{"formula": "HfPtSi (hafnium platinum silicide)", "sg": "F-43m, no. 216", "xc": "PBE", "remark": "without LO-TO splitting", "highest Γ-point phonon frequency [cm-1]": 252}
{"formula": "BaCO3", "sg": "R-3c, no. 167", "xc": "PBEsol", "remark": "without LO-TO splitting", "highest Γ-point phonon frequency [cm-1]": 1409, "experiment": "BaCO3 (Pnma): highest zone-centre phonon 1520 cm⁻¹ (unpolarised Raman)"}
{"formula": "TiCo2Hg intermetallic", "sg": "Fm-3m, no. 225", "xc": "PBEsol", "remark": "without LO-TO splitting", "highest Γ-point phonon frequency [cm-1]": 234}
{"formula": "PtSe2 (platinum selenide)", "case": "2D sheet, both in-plane lattice constants changed by +3%", "xc": "GFN1-xTB (tight binding)", "remark": "without LO-TO splitting", "highest Γ-point phonon frequency [cm-1]": 211}
{"formula": "ordered Ga0.5Al0.5As0.5Sb0.5", "sg": "R3m, no. 160", "case": "+2% (0001) biaxial strain, out-of-plane dimension fixed", "xc": "PBE", "remark": "without LO-TO splitting", "highest Γ-point phonon frequency [cm-1]": 330}
{"formula": "ordered ZnS0.5Se0.5", "sg": "P-4m2, no. 115", "case": "biaxially strained by +1.6% in the (110) plane", "xc": "PET-OMat-S+D3(BJ) (machine-learned potential)", "remark": "without LO-TO splitting", "highest Γ-point phonon frequency [cm-1]": 283}
{"formula": "ordered InSe0.5S0.5", "case": "2D sheet, both in-plane lattice constants changed by +2.4%", "xc": "PET-MAD-S 1.6 (machine-learned potential)", "remark": "without LO-TO splitting", "highest Γ-point phonon frequency [cm-1]": 262}
{"formula": "TiNBr", "case": "sheet", "xc": "PET-OMat-S (machine-learned potential)", "remark": "without LO-TO splitting", "highest Γ-point phonon frequency [cm-1]": 606}
{"formula": "LaAuAl3 intermetallic", "sg": "I4mm, no. 107", "case": "under 6 GPa", "xc": "BLYP", "remark": "without LO-TO splitting", "highest Γ-point phonon frequency [cm-1]": 353}
{"formula": "ordered In0.5Ga0.5AlSe3", "sg": "R3, no. 146", "xc": "MACE-MPA-0 (machine-learned potential)", "remark": "without LO-TO splitting", "highest Γ-point phonon frequency [cm-1]": 262}
{"formula": "LaYS3 (lanthanum yttrium sulfide)", "sg": "P3m1, no. 156", "xc": "PBE", "remark": "without LO-TO splitting", "highest Γ-point phonon frequency [cm-1]": 279}
{"formula": "Al3PAs2", "sg": "I-4m2, no. 119", "xc": "LDA", "remark": "without LO-TO splitting", "highest Γ-point phonon frequency [cm-1]": 433}
{"formula": "BaB6 (barium boride)", "sg": "Pm-3m, no. 221", "xc": "AM05", "remark": "without LO-TO splitting", "highest Γ-point phonon frequency [cm-1]": 1143}
{"formula": "WC-type NbN", "sg": "P-6m2", "xc": "CHGNet 0.3.0 (machine-learned potential)", "remark": "without LO-TO splitting", "highest Γ-point phonon frequency [cm-1]": 514}
{"formula": "Pd3Fe intermetallic", "sg": "Pm-3m, no. 221", "case": "using the Ni3Fe cell parameters", "xc": "EAM (force field)", "remark": "without LO-TO splitting", "highest Γ-point phonon frequency [cm-1]": 362}
{"formula": "Y2GeSiO7", "sg": "Cm, no. 8", "xc": "MACE-MPA-0+D3(BJ) (machine-learned potential)", "remark": "without LO-TO splitting", "highest Γ-point phonon frequency [cm-1]": 969}